TiFe3Al2 in P4/mmm | DFT-PBEsol | E$_{form}$ -0.41 eV atom⁻¹
CdBa$_2$P$_2$ in Cmc2$_1$ | BLYP (remark: doubtful: it includes the strain energy of another functional's geometry) | E$_{form}$ -1.06 eV atom⁻¹
Mg3RuPd2Sn3 in P-62m | DFT-r2SCAN | E$_{form}$ -0.43 eV atom⁻¹
GaSi$_3$C$_3$N in Pm | SCAN (remark: doubtful: it includes the strain energy of another functional's geometry) | E$_{form}$ -0.39 eV atom⁻¹
CrV$_4$Ti in C2/m | DFT-PBEsol | E$_{form}$ 0.03 eV atom⁻¹
Y3LuNi16Cd4 in P-43m | DFT-PBEsol | E$_{form}$ -0.37 eV atom⁻¹
SnHfGe$_2$O$_8$ in Cmmm | DFT (LDA) (remark: doubtful: it includes the strain energy of another functional's geometry) | E$_{form}$ -2.47 eV atom⁻¹
Ti2MoWAg6Al6 in Fmmm, orthorhombic | rMS-RPBEl (remark: doubtful: it includes the strain energy of another functional's geometry) | E$_{form}$ 0.11 eV atom⁻¹
Zr$_2$HfS$_3$Te$_3$ in P1, two-dimensional (2D) nanosheet, 1 monolayer | HSE06+D3(BJ) (remark: doubtful: it includes the strain energy of another functional's geometry) | E$_{form}$ -1.25 eV atom⁻¹
Sc6GeSe2S3 in C2/m | DFT-r2SCAN | E$_{form}$ -1.88 eV atom⁻¹
Au$_3$Li$_2$NaC$_6$ in R32 | PET-OMAD-S (machine-learned potential) | E$_{form}$ 0.33 eV atom⁻¹
AlAg$_4$Cu$_4$ in Cm | DFT-PBEsol | E$_{form}$ 0.02 eV atom⁻¹
CsY2Br7 in Cmmm | DFT-r2SCAN | E$_{form}$ -2.26 eV atom⁻¹
AuCu$_3$Co$_3$Sc$_2$ in Cm | DFT-r2SCAN | E$_{form}$ -0.31 eV atom⁻¹
Na$_6$Rb$_3$Sb$_2$AsO$_{12}$ in I222 | DFT-r2SCAN | E$_{form}$ -1.82 eV atom⁻¹
In$_5$As$_2$Sb$_3$ in Cm | DFT-PBEsol | E$_{form}$ -0.11 eV atom⁻¹
Pt3PdNi4 in P4mm | DFT-HSE06 (remark: doubtful: it includes the strain energy of another functional's geometry) | E$_{form}$ -0.23 eV atom⁻¹
In$_2$AsSb in Pmc2$_1$ | PET-OMat-S (machine-learned potential) | E$_{form}$ -0.16 eV atom⁻¹
TaWMo2P4 in P3m1, trigonal | DFT-PBEsol | E$_{form}$ -0.76 eV atom⁻¹
Lu6AsS4 in Cmcm | r2SCAN+rVV10 | E$_{form}$ -1.89 eV atom⁻¹
Y2Sc4Ge3O2 in I4/mmm | DFT (LDA) (remark: doubtful: it includes the strain energy of another functional's geometry) | E$_{form}$ -1.87 eV atom⁻¹
AlHf$_2$C MAX phase | DFT-HSE06 (remark: doubtful: it includes the strain energy of another functional's geometry) | E$_{form}$ -0.79 eV atom⁻¹
TaNb2Ru5 in Pbam | PET-MAD-S 1.6 (machine-learned potential) | E$_{form}$ -0.36 eV atom⁻¹
Ti2WNi in P4/mmm | TM (remark: doubtful: it includes the strain energy of another functional's geometry) | E$_{form}$ -0.17 eV atom⁻¹
ThCs$_2$I$_6$ in P$\bar{3}$m1 | OFR2 (remark: doubtful: it includes the strain energy of another functional's geometry) | E$_{form}$ -1.71 eV atom⁻¹
PtNbSi in Pnma | DFT-PBEsol | E$_{form}$ -0.87 eV atom⁻¹
ZrNiGe in P4/nmm | DFT-HSE06 (remark: doubtful: it includes the strain energy of another functional's geometry) | E$_{form}$ -0.83 eV atom⁻¹
Be$_2$GeSiAs$_3$P in P1 | vdW-DF-cx (remark: doubtful: it includes the strain energy of another functional's geometry) | E$_{form}$ -0.22 eV atom⁻¹
GaMo$_3$B$_3$ in Imm2 | SevenNet-0 (machine-learned potential) | E$_{form}$ -0.46 eV atom⁻¹
GdTe$_3$ in Cmcm | r2SCAN+D3(BJ) (remark: doubtful: it includes the strain energy of another functional's geometry) | E$_{form}$ -1.09 eV atom⁻¹ [lab value: formation enthalpy -385.9 kJ/mol (298 K, EMF of concentration cells against a GdTe electrode)]
CuAuYMg in F$\bar{4}$3m | DFT-r2SCAN | E$_{form}$ -0.50 eV atom⁻¹
Ni2As in Fm-3m | DFT-HSE06 (remark: doubtful: it includes the strain energy of another functional's geometry) | E$_{form}$ -0.21 eV atom⁻¹